Simulation summary

Compound	Space group	Case	Theory	Remark	Result	experiment
CrPSiO	Pmc21	spin spiral with a rotation angle of 90°	hybrid DFT (HSE06)	-	largest atomic spin magnetic moment 3.982 Bohr magnetons	-
MnCo3	R-3m	-	PBEsol+DMFT	-	calculated bandgap energy 0.00 eV	-
Ir2CoAl3	P4/mmm	-	DFT (r2SCAN)	-	mean density of states in a window of roughly ±0.2 eV centred on EF 0.181 states/eV per atom; spin polarization P close to the Fermi level 36.35 %; modulus of rigidity (Hill average) 136.1 GPa; Hill-averaged Young's modulus 340.7 GPa; stiffness matrix element C11 398.8 GPa; stiffness matrix element C12 143.0 GPa	-
CaTiCl5	C2/c	-	r²SCAN+D3(BJ)	-	magnetic moment 0.14 μB per atom	-
nickel germanide	P63/mmc	-	SCAN+rVV10	-	calculated bandgap energy 0.00 eV	-
2H-barium nickelate	-	-	DFT (r2SCAN)	-	volume 13.2 Å^3/atom	volume 13.20 Å³/atom (diffraction)
Cr2MoVN4	P3m1	P3m1 atomic arrangement with 9% mixed pairs	PET-OMat-S (machine-learned potential)	-	volume 8.8 Å^3/atom	-
NiPdZn10	Imm2	+2.25% uniaxial strain along [010]	MS-B86bl	-	mean density of states in a window of roughly ±0.4 eV centred on EF 0.284 states/eV per atom	-
RhAsS	Pmn21	-	sX-LDA	-	calculated bandgap energy 0.59 eV	RhAsS (phase not stated): band gap 1.2 eV
Co4IrPtNi2Al8	Fmm2	using the Ru4IrPtNi2Al8 cell parameters	DFT (r2SCAN)	-	calculated bandgap energy 0.00 eV	-
Au6GeSO8	I41/amd	-	DFT (r2SCAN)	-	volume 14.1 Å^3/atom	-
carbon tetraiodide	Cmc21	-	HSE06+D3	-	calculated bandgap energy 2.61 eV	-
Hf5ZrSn2Ge	Amm2	-2.4% uniaxial strain along [010]	DFT (r2SCAN)	-	lattice constant a 3.845 angstrom; lattice constant b 12.85 angstrom; c 7.663 angstrom; calculated density 11.35 g cm⁻³; avg. NN distance rNN 2.819 angstrom; d_min(Zr–first shell) 2.687 angstrom	-
K3TaSe3Te	Cmc21	-	DFT (LDA)	doubtful: it includes the strain energy of another functional's geometry	formation energy per atom -1.05 eV/atom	-
LaCo2SiN	Cmcm	on the lattice of LaMn2SiN	DFT-PBEsol	-	R(589 nm) 52.53 %; index of refraction at 589 nm 2.790; optical extinction coefficient at a wavelength of 589 nm 3.024; index of refraction at 193 nm 1.799; optical extinction coefficient at a wavelength of 193 nm 1.717	-
HgMgSeTe	Pmn21	-	PET-OMat-S (machine-learned potential)	-	modulus of rigidity (Hill average) 13.91 GPa; Hill-averaged Young's modulus 37.13 GPa; Poisson's ratio (Hill) 0.335; polycrystalline P-wave velocity 3.150 km/s; shear sound speed (polycrystalline) 1.570 km/s; θD from elastic constants 165.6 K	-
In2AlAs3	Imm2	-	DFT (r2SCAN)	-	hole effective mass (harmonic mean over directions) 0.135 m_0	-
MgGa	C2/m	uniaxially strained by +1.6% along [001], zero transverse strain	DFT (r2SCAN)	-	mean density of states in a window of roughly ±0.2 eV centred on EF 0.352 states/eV per atom; mean carrier speed at the Fermi energy 11.09 10⁵ m/s; strain energy Es 1.317 meV atom⁻¹; uniaxial stress (tension positive) 1.500 GPa	-
IrSi2	C2/m	-	DFT (r2SCAN)	-	volume 14.8 Å^3/atom	-
Ti3Fe4In	P4/mmm	-	DFT (r2SCAN)	-	mean density of states in a window of roughly ±0.2 eV centred on EF 0.423 states/eV per atom	-
CsAcSe2	P63/mmc	-	r²SCAN+rVV10	-	me* 0.54 m_0	-
CsBaP	P4/nmm	-	LDA (VWN)	-	calculated minimum direct band gap 0.735 eV	-
Al3B4N6As	R3m	+1.6% (0001) biaxial strain	TPSS	-	volume 9.3 Å^3/atom	-
SrSbVO5	P-1	-1% (100) biaxial strain	SevenNet-0 (machine-learned potential)	-	volume 16.1 Å^3/atom	-
MoIr3Co2	C2/m	-	MACE-MPA-0 (machine-learned potential)	-	K0 268 GPa	-
NbNi4	R-3m	-	hybrid DFT (HSE06)	doubtful: the cell isn't fully relaxed	calculated bandgap energy 0.00 eV	-
Fe4PtPdNi2	Cmmm	at 10 GPa	DFT-PBEsol	-	volume 11.6 Å^3/atom	-
SrHfP2O8	P-3m1	-	DFT-PBEsol	-	formation energy per atom -2.94 eV/atom	-
Ba3Nb2O8	R-3m	using the Sr3Nb2O8 cell parameters	DFT (LDA)	-	calculated minimum direct band gap 4.709 eV	-
SrMgAg2In2	P-3m1	-	MS1	-	volume 24.8 Å^3/atom	-
Mg3ZnN2O	P4/mmm	-	DFT (r2SCAN)	-	me* 0.50 m_0	-
NbMo8	I4/mmm	+1% biaxial strain in the (001) plane	DFT (r2SCAN)	-	mean density of states in a window of roughly ±0.2 eV centred on EF 0.533 states/eV per atom; strain energy Es 5.144 meV atom⁻¹; average in-plane stress (tensile positive) 5.041 GPa	-